First-principles data

LiAuH2 in R-3m | HSE | cell volume per atom: 10.8 Å3/atom
HfPbO4 in Cmmm | r²SCAN | cell volume per atom: 13.2 Å3/atom
Cs2NaVClF5 in I4mm | PET-OMat-S+D3(BJ) (machine-learned potential) | cell volume per atom: 19.4 Å3/atom
NbVRu3Si2 in R3m | r²SCAN | cell volume per atom: 14.6 Å3/atom
Au3TaSe4 in P-43m | r²SCAN | cell volume per atom: 28.1 Å3/atom
FeB2 in Pmmn | r²SCAN | cell volume per atom: 7.6 Å3/atom [measured: FeB2 (P6/mmm): volume = 8.12 Å³/atom (diffraction)]
MgPbSnTe3 in P3m1 | MACE-MPA-0 (machine-learned potential) | cell volume per atom: 31.7 Å3/atom
V2Hf2O7 in C2/m | r²SCAN | cell volume per atom: 13.2 Å3/atom
LiScTe2 in Pmma | r²SCAN+D3(BJ) | cell volume per atom: 25.5 Å3/atom
RbMnPO4 in P21 | PBE+U | cell volume per atom: 16.8 Å3/atom
C4H4N8O2 in P21/c | rVV10 | cell volume per atom: 9.9 Å3/atom [measured: volume = 10.03 Å³/atom (153 K, diffraction)]
Pr2O2S in P-3m1 | GGA-PBEsol | cell volume per atom: 17.5 Å3/atom
Pd3TeSe5 in R3 | SevenNet-0 (machine-learned potential) | cell volume per atom: 21.5 Å3/atom
RuIrCo in P3m1, at 4 GPa | PET-OMat-S (machine-learned potential) | cell volume per atom: 13.0 Å3/atom
Y2Co2In in P4/mbm | PET-OMat-S (machine-learned potential) | cell volume per atom: 20.0 Å3/atom
SrCd6As2 in P4/mmm, at 3 GPa | PET-MAD-S 1.6 (machine-learned potential) | cell volume per atom: 22.0 Å3/atom
SnTi3S8 in R-3m | r²SCAN+D3(BJ) | cell volume per atom: 20.6 Å3/atom
GdAgAl4Ge2 in R-3m | SevenNet-l3i5 (machine-learned potential) | cell volume per atom: 20.4 Å3/atom
Ti2NbMoS8 in Pmm2, +2% uniaxial strain along [100] | rev-vdW-DF2 | cell volume per atom: 18.9 Å3/atom
Bi4SiSe8 in F-43m | MS-B86bl | cell volume per atom: 31.5 Å3/atom
BaRh2Sn in P63/mmc, -1% biaxial strain in the (10-10) plane | r²SCAN | cell volume per atom: 25.0 Å3/atom
NbRh8 in I4/mmm | GGA-PBEsol | cell volume per atom: 13.9 Å3/atom
ordered Cd0.75Zn0.25Se0.625Te0.375 in P3m1 | PET-OMAD-S (machine-learned potential) | cell volume per atom: 28.9 Å3/atom
MgFeIr in Imma, spins parallel | GGA-PBEsol | cell volume per atom: 14.5 Å3/atom